Simulation summary

We ran GGA-PBEsol on RbLiZnS2 (C2/c, No. 15) (+1.5% biaxial strain in the (100) plane) and found that its mean atomic volume is 22 Å^3/atom.
When AlBN2 (Pmc21) is calculated with r²SCAN, the longest B bond length in the first coordination shell is 1.685 Å.
When SO3 (sulfur trioxide) (P21/c, No. 14) (+0.75% biaxial strain in the (001) plane) is calculated with r2SCAN+D3(BJ), the cell parameter a is 6.144 Å, the unit cell dimension b is 4.077 Å, the c is 8.939 Å, the density is 2.534 g/cc, the avg. NN distance r_NN is 1.463 Å and the d_min(O–first shell) is 1.408 Å. When SO3 (P21/c) is measured, a = 6.2, b = 4.06, c = 9.31 Å (X-ray diffraction, on the paper's own axes). When unstrained SO3 (asbestos-like form, P21/c) is measured, the density is 2.42 g/cm³.
When Ga2BiSbS8 (Cmmm) is calculated with GGA-PBEsol, the theoretical band-gap energy is 0.0 eV.
We ran r²SCAN on Zn4Si3GeN8 (P1, No. 1) (at 3 GPa) (remark: without LO-TO splitting) and found that its highest-frequency Γ mode without LO–TO splitting is 933 1/cm.
When Cd3ZnS3Te (Pm, No. 6) is calculated with HSE (remark: without LO-TO splitting), the highest-frequency Γ mode without LO–TO splitting is 294 1/cm.
When Cd2Sn2S3Se (Cm, No. 8) is calculated with GGA-PBEsol, the ΔE_f is -0.5 eV atom⁻¹.
When GaAl5P6 (C222, No. 21) is calculated with HSE, the theoretical band-gap energy is 2.3 eV.